Calculated properties

HfPtSi (space group F-43m) by SCAN => volume 18 Å^3/atom; vs experimental value: HfPtSi (Pnma): volume = 15.91 Å³/atom (diffraction)
2H delafossite AgAlO2 by r²SCAN => volume 11 Å^3/atom; vs experimental value: volume = 11.09 Å³/atom (diffraction)
Ba2AuSb (barium gold antimonide) (space group Fm-3m) by PBEsol => volume 33 Å^3/atom
La2Rh4NiPdB2 (space group I4/mmm), +3% uniaxial strain along [001] by HSE06 => volume 15 Å^3/atom
Cd2InPN4 (space group Pmn2_1) by PBEsol => volume 13 Å^3/atom
beta-MoSi2 (space group P6222) by MACE-MPA-0 (machine-learned potential) => volume 13 Å^3/atom; vs experimental value: MoSi2 (I4/mmm): volume = 13.42 Å³/atom (diffraction)
Rb3TeH (space group Pm-3m) by PET-MAD-S 1.6 (machine-learned potential) => volume 34 Å^3/atom
Cu2CdSiSTeSe2 (space group Cm) by r²SCAN => volume 23 Å^3/atom